Q: What does SevenNet-l3i5+D3(BJ) (machine-learned potential) give for Lu2TaNbO8 (P-1) (2 + 2 superlattice)?
A: The compression modulus is 161 GPa.

Q: What does MACE-MPA-0 (machine-learned potential) give for Mg4NiPdAl2 (P-6m2) (superlattice with 1/1 periodicity)?
A: The elastic-constant Debye temperature TD is 427.8 K.

Experiment gives KBr (Fm-3m) a volume of 35.69 Å³/atom (diffraction).
Q: What does PET-OMat-S (machine-learned potential) give for NaCl-type potassium bromide?
A: The mean atomic volume is 37.8 Å^3/atom.

Task: estimate the GGA-PBEsol result for Ni4In3Sn3 (P2/c) (superlattice with 2/2 periodicity).
Answer: mean atomic volume 17.7 Å^3/atom